Q: What does HSE06 hybrid DFT give for Al4NiFeRu2 (space group #99)?
A: The volume is 12.9 Å³ per atom.

Task: estimate the HSE06 hybrid DFT result for LaSH (space group P-6m2) (at 3 GPa).
Answer: mean electron mass 0.33 electron masses

Q: What does DFT (PBEsol) give for Rb2Sc2Bi2S (space group I4/mmm)?
A: The energy of formation is -1.01 eV per atom.

Task: estimate the vdW-DF2 result for Al2ZnO4 spinel (uniaxial strain ∥ [110]: +1%).
Answer: calculated smallest direct gap 4.333 eV

Task: estimate the r2SCAN meta-GGA result for Ag2Cu4Pt (space group Imm2) (+3.6% uniaxial strain along [100]).
Answer: volume 13.8 Å³ per atom

Task: estimate the DFT (PBEsol) result for Pt5Ta (space group #123).
Answer: density 20.84 g/cm³, mean distance to the nearest neighbour 2.768 Å, lattice constant a 2.779 Å, lattice constant c 11.93 Å and mean distance from the Pt site to its 12 nearest neighbours 2.795 Å

Q: What does r2SCAN meta-GGA give for NbO (space group P4/nmm) (on the lattice of VO)?
A: The mean distance to the nearest neighbour is 2.066 Å and the mean distance from the Nb site to its 6 nearest neighbours is 2.112 Å.

Q: What does rVV10 give for Ag2U (space group #63) (remark: doubtful: it includes the strain energy of another functional's geometry)?
A: The energy of formation is 0.37 eV per atom.

Q: What does PBEsol+DMFT give for InNi2 (space group #63) (uniaxial strain ∥ [100]: -1.5%)?
A: The largest lasting moment of a d shell in the paramagnet is 0.124 μB, the largest instantaneous moment of a d shell is 0.989 μB and the mass enhancement of the quasiparticles is 1.590.

Task: estimate the HSE12s result for rock salt NpSb (remark: doubtful).
Answer: elastic constant C11 229.1 GPa, elastic constant C12 133.1 GPa and elastic constant C44 -5.45 GPa

Q: What does r²SCAN+rVV10 give for O1-NiO2 (space group P-3m1) (-1.6% uniaxial strain along [1-100]) (remark: doubtful)?
A: The hole mass (harmonic mean over directions) is 3.204 m_e.

Q: What does r2SCAN meta-GGA give for Al3AsSb2 (space group #8) (using the Ga3AsSb2 cell parameters)?
A: The density of states within about 0.2 eV of the Fermi level is 0.356 states/eV per atom.

Q: What does r2SCAN meta-GGA give for Ta15Ru (space group Pm-3m) (at 10 GPa)?
A: The lattice constant a is 6.480 Å, the density is 17.18 g/cm³, the mean distance to the nearest neighbour is 2.785 Å, the shortest distance from Ru to its first shell of neighbours is 2.763 Å, the longest distance from Ru to its first shell of neighbours is 2.763 Å and the change in volume is -4.255 %.

Q: What does r2SCAN meta-GGA give for FeNi9Zn2 (space group P4/mmm)?
A: The net moment is 0.65 μB per atom.

Q: What does r2SCAN meta-GGA give for Zr2Y2O7 (space group #12)?
A: The volume is 16.3 Å³ per atom.

Task: estimate the DFT (PBEsol) result for Zn2Lu3Y3N2 (space group #166).
Answer: volume 20.0 Å³ per atom

Q: What does r2SCAN meta-GGA give for Y2Fe2In (space group Cmmm) (-0.8% biaxial strain in the (010) plane)?
A: The longest distance from Fe to its first shell of neighbours is 2.090 Å and the strain normal to the (010) plane is 0.823 %.

Task: estimate the TASK result for WLi3O3H3 (space group #146) (remark: doubtful).
Answer: mean electron mass 5.27 electron masses

Task: estimate the LDA (VWN) result for PtHf2S6 (space group #164).
Answer: calculated band gap 0.62 eV

Task: estimate the HSE06 hybrid DFT result for Al2GaIn2N5 (space group #119).
Answer: calculated smallest direct gap 2.091 eV

Task: estimate the MACE-MPA-0 (machine-learned potential) result for cubic HfO2 (space group Fm-3m).
Answer: volume 10.9 Å³ per atom
In experiments on HfO2 (Fm-3m), the volume is 11.15 Å³/atom (diffraction).

Q: What does B3LYP give for AlYCl6 (space group #5) (under biaxial strain of -2% in the (001) plane)?
A: The calculated smallest direct gap is 6.342 eV.

Q: What does r2SCAN meta-GGA give for Cr2NiScO6 (space group #146) (uniaxial strain ∥ [11-20]: -3.6%)?
A: The lattice constant c is 13.68 Å, the density is 5.096 g/cm³, the mean distance to the nearest neighbour is 1.929 Å, the shortest distance from Sc to its first shell of neighbours is 2.008 Å, the longest distance from Sc to its first shell of neighbours is 2.281 Å and the mean transverse strain is 1.358 %.

Q: What does HSE06 hybrid DFT give for Ga2O3 (space group #62)?
A: The density is 5.087 g/cm³, the mean distance to the nearest neighbour is 1.864 Å, the lattice constant a is 5.564 Å, the lattice constant b is 2.922 Å, the lattice constant c is 15.05 Å and the mean distance from the Ga site to its first shell of neighbours is 2.158 Å.
Experimentally, Ga2O3 (alpha, R-3c) has a density of 6.44 g/cm³.